DFT results

Within GGA-PBEsol, Cu6SnSi in Pmm2 (+2.4% uniaxial strain along [010]) is found to have a volume of 12.8 A^3/atom.

hexagonal Ta2Nb3N5 in #187 (-2.4% biaxial strain in the (0001) plane) was studied in SevenNet-l3i5 (machine-learned potential), where its volume equals 10.6 A^3/atom.

orthorhombic W6Ag in #69 (-1.6% biaxial strain in the (100) plane) was studied in GGA-PBEsol, where its volume equals 15.6 A^3/atom.

Within GFN1-xTB (tight binding), tetragonal SnSi3Ge4 in #115 is found to have a volume of 24.2 A^3/atom.

trigonal GaAl2P3 in #156 was studied in r2SCAN+rVV10, where its volume equals 20.3 A^3/atom.

rhombohedral MgHgZn4S6 in #160 was studied in LDA, where its volume equals 20.1 A^3/atom.

Within r2SCAN+D3(BJ), InB5N5P in P3m1 is found to have a volume of 9.8 A^3/atom.

orthorhombic CdZn9 in #38 (-0.75% biaxial strain in the (001) plane) was studied in GGA-PBEsol, where its volume equals 14.7 A^3/atom.

Experimentally, LuTl3 (Pm-3m) has a volume of 24.94 Å³/atom (diffraction). LuTl3 in Pm-3m was studied in PET-OMAD-S (machine-learned potential), where its volume equals 25.3 A^3/atom.

Ba2LiScO4 in P4/mmm (+1% biaxial strain in the (001) plane) was studied in rigid-ion Morse (force field), where its volume equals 18.3 A^3/atom.

Within GGA-PBE, Cu2CdGeTe4 in I-4 (-0.75% biaxial strain in the (110) plane) is found to have a volume of 29.4 A^3/atom.

monoclinic TiTaVSi6 in #3 was studied in r²SCAN, where its volume equals 13.7 A^3/atom.